crystal & symmetry & method & calculated bandgap [eV] & lab value \\
\hline
Ba2BiTaO6 & R-3 & r²SCAN & 2.92 & Ba2BiTaO6 (R-3): band gap = 3.2 eV (film, 40 nm, optical absorption) \\